DFT results

1. LiI (space group P63/mmc): r²SCAN+rVV10 net moment 0.00 μB/atom
2. MgPt₅P (space group P4/mmm, no. 123): r²SCAN net moment 0.00 μB/atom
3. Nb8Re (space group I4/mmm): r²SCAN net moment 0.00 μB/atom
4. potassium perbromate (space group I4₁/a, no. 88): HSE06 net moment 0.00 μB/atom
5. Cu₂HgSiTe₃Se (space group Cm, no. 8): HSE06 net moment 0.00 μB/atom
6. Pd4Au3Ga (space group I4/mmm): r²SCAN net moment 0.00 μB/atom
7. Sr₂RhC₂ (space group P-3m1, no. 164): r²SCAN net moment 0.00 μB/atom
8. Ga₃PSe₃ (space group R3m, no. 160): r²SCAN+rVV10 net moment 0.00 μB/atom
9. RbHg2In4 (space group Cmmm): r²SCAN+rVV10 net moment 0.00 μB/atom
10. chalcopyrite BeSnAs₂: r²SCAN net moment 0.00 μB/atom
11. Sc₃SbTe₃ (space group I4₁32, no. 214): r²SCAN+rVV10 net moment 0.00 μB/atom
12. Sc₅Ga₂Sb (space group I4/mcm, no. 140): r²SCAN+rVV10 net moment 0.26 μB/atom
13. Zn₄Ta₂O₉ (space group P-3c1, no. 165): r²SCAN net moment 0.00 μB/atom
14. Ca₂GaPN₄ (space group Pmn2₁, no. 31): HSE06 net moment 0.00 μB/atom
15. LuNi2 Laves phase (space group Fd-3m): r²SCAN net moment 0.00 μB/atom
16. CaHfBr₆ (space group P-31m, no. 162): PBE0 net moment 0.00 μB/atom
17. Ca₂InRuO₆ (space group C2/m, no. 12): r²SCAN net moment 0.00 μB/atom
18. L12 CoNi₃: r²SCAN net moment 1.04 μB/atom; vs measured: CoNi3 (alloy, Fm-3m): saturation moment per atom = 0.9625 μB (magnetic induction)
19. KIn₂Sb₂ (space group P6₃/mmc, no. 194): r²SCAN+rVV10 net moment 0.00 μB/atom
20. HfMoP (space group P-62m, no. 189): r²SCAN net moment 0.00 μB/atom
21. CaNi(CO3)2 (space group R-3): r²SCAN+U (remark: the magnetic order is undecided) net moment 0.20 μB/atom
22. MgHgTe₂ (space group P-4m2, no. 115): HSE06 net moment 0.00 μB/atom
23. ErMn2Si2 (space group I4/mmm): r²SCAN (remark: 4f moments left out) net moment 0.00 μB/atom
24. Sr₃Pd₂Zn₂P₄ (space group P-3m1, no. 164): r²SCAN net moment 0.00 μB/atom